Calculated properties

According to HISS, the neutral point defect P_In (site 4 of 4) in In₇NP₆ (Imm2) (28-atom host supercell) has a calculated width of the largest electronic gap close to EF of 1.220 eV and a calculated E_gap (HOMO-LUMO) of 1.220 eV.

At the DFT-LDA level, the point defect Na_Ta in rocksalt TaC (1 of 27 replaced) (remark: doubtful) shows an energy of substitution of 3.31 eV.

At the r2SCAN meta-GGA level, NiRe₂O₈ (P-3m1) shows a maximum local spin moment of 1.707 μB.

At the r²SCAN+D3(BJ) level, ZrSe₂I₂ (C2/m) shows a hole effective mass (harmonic mean over directions) of 1.545 m_e.

At the DFT (PBEsol) level, a (11-20) slab of Tl₂GeF₆ (P-3m1) (d_slab = 11.6 Å) shows an EA of 3.04 eV.

At the DFT (PBEsol) level, a (110) slab of VCrRuGa (F-43m) (d_slab = 4.2 Å) (remark: doubtful) shows an E_vac − EF of 4.70 eV.

According to DFT (PBEsol), a (100) slab of beta-AgAlO₂ (d_slab = 10.7 Å) has a surface energy per unit area of 1.16 J m-2.

According to r2SCAN meta-GGA, the point defect In_Si in Li₂CdSiO₄ (Pmn2₁) (1 of 4 replaced) has an energy of substitution of 8.03 eV.

According to HSE06 hybrid DFT, a (010) slab of Ag₃Cd₂BiO₆ (C2/m) (d_slab = 10.1 Å) (remark: doubtful: this k-mesh is coarse for a metal) has an EA of 4.70 eV.

At the vdW-DF2 level, the point defect Ga_Al in HfFePtAl (F-43m) (1 of 8 replaced) (remark: doubtful: it includes the strain energy of another functional's geometry) shows an energy of substitution of 0.95 eV.

At the DD-r²SCANH level, Br substituting for O in α-TeO2 (P41212) (1 in 16) shows a calculated E_gap (HOMO-LUMO) of 2.007 eV, a total spin magnetic moment of the cell of 1 μB and a maximum local spin moment of 0.575 μB.

At the PET-OMAD-S (machine-learned potential) level, the point defect As_Sn in Ti₂NbSn (Fm-3m) (1 of 8 replaced) shows an energy of substitution of -0.22 eV.

According to r2SCAN meta-GGA, Ag₂PbMnCl₆ (R-3) has a magnetization M of 0.50 μB/atom.

According to HSE06 hybrid DFT, a (010) slab of BaZn₂Sb₂ (Pnma) (d_slab = 4.5 Å) has an EA of 2.79 eV.

At the optB88-vdW level, the point defect In_Hg (site 4 of 4) in Hg₄Zn₃Te₇ (Cm) (1 of 12 replaced) (remark: doubtful: it includes the strain energy of another functional's geometry) shows an energy of substitution of -0.13 eV.

According to PET-OMAD-S (machine-learned potential), the point defect Ga_Zn (4-fold site) in LaZn₃In (C2/m) (1 of 18 replaced) has an energy of substitution of -0.46 eV.

According to HSE06 hybrid DFT, the point defect O_N (next to 3 Nb and 3 Ti) in ZrTiNb₂N₄ (P3m1) (1 of 16 replaced) has a density of states N(E) averaged over approximately EF ± 0.4 eV of 0.200 states/eV per atom.

According to HSE06 hybrid DFT, a (0001) slab of hexagonal UPt₃ (d_slab = 7.4 Å) has a calculated electronic band gap of 0.00 eV. In the lab, bulk UPt3 (P63/mmc) shows a band gap of 0 eV (a metal, no gap).

At the DFT-LDA level, PbSnSe2 (P2/m) shows a calculated E_gap (HOMO-LUMO) of 0.000 eV.

At the mBEEF level, a (11-20) slab of PdAgSn₂ (P-3m1) (d_slab = 10.4 Å) (remark: doubtful: it includes the strain energy of another functional's geometry) shows a surface energy per unit area of 0.82 J m-2.

According to HSE06 hybrid DFT, a (110) slab of RuCoNi (I4mm) (d_slab = 10.8 Å) has a calculated electronic band gap of 0.00 eV.

At the r2SCAN meta-GGA level, SrMg11Pt (P-1) shows a lattice parameter a of 5.745 Å, a b-axis length of 7.726 Å and a unit-cell edge length c of 7.759 Å.

At the r²SCAN+SOC level, the neutral point defect V_Ga in Pt₂CuGa (P4/mmm) (32-atom host supercell) shows a density of states N(E) averaged over approximately EF ± 0.4 eV of 0.346 states/eV per atom.

According to r2SCAN meta-GGA, a neutral Ag vacancy in Ag4SnSe5 (I4/m) (40-atom cell, from the pure elements) has an E_form of 0.63 eV.